crystal, space group, system, functional, remark, result, experiment
cubic TaMg₇, No. 225, -, EAM (force field), without LO-TO splitting, highest optical phonon frequency at Γ 294 cm-1, -
TaSTe, -, "atomically thin sheet, biaxial strain ε∥ = +1%", PBEsol, -, computed energy gap 0.00 eV, -
CaPd2Ge2, I4/mmm, -, PBE, -, density ρ 6.852 g/cm^3; mean distance to the closest neighbouring atom 2.686 Å; cell parameter a 4.351 Å; length of lattice vector c 10.19 Å; mean bond length between the Ge site and its 5 nearest neighbours 2.527 Å, "a = 4.322, c = 9.967 Å (ThCr2Si2-type tetragonal, 300 K, powder XRD)"
tetragonal MoWO₆, No. 99, 3 GPa, PBE, without LO-TO splitting, highest optical phonon frequency at Γ 1012 cm-1, -
orthorhombic AlIn₂PAs₂, No. 44, [010]–[001] shear strain: +1.5%, PET-OMat-S (machine-learned potential), -, E_strained − E_unstrained 0.768 meV per atom; shearing stress 0.623 GPa, -
hexagonal SnTiW₂S₈, No. 187, -, rev-vdW-DF2, -, density ρ 5.689 g/cm^3; mean distance to the closest neighbouring atom 2.466 Å; cell parameter a 3.312 Å; length of lattice vector c 24.30 Å; mean bond length between the Ti site and its 6 nearest neighbours 2.436 Å, -
YPtBi, F-43m, -, vdW-DF2, -, volume 28.1 Å^3/atom, -
ZrSeTe, -, atomically thin sheet, PBEsol, -, lowest zone-centre optic mode frequency (negative when imaginary) 94.64 cm-1, -
hexagonal tungsten phosphide, No. 187, -, MACE-MPA-0 (machine-learned potential), -, formation enthalpy -0.33 eV per atom, -
tin diiodide, -, "atomically thin sheet, using the GeI₂ cell parameters", WC, -, electron effective mass 0.25 m0, -
D022 TiAl3, I4/mmm, -, r²SCAN, -, mean density of states in a window of roughly ±0.2 eV centred on EF 0.410 states/eV per atom; Fermi velocity averaged over the Fermi surface 4.945 10⁵ m/s, -
brookite titania, No. 61, "ε_[001] = -1%, uniaxial", PBE, -, distance from O to its farthest first-shell neighbor 2.083 Å; average lateral strain 0.330 %, -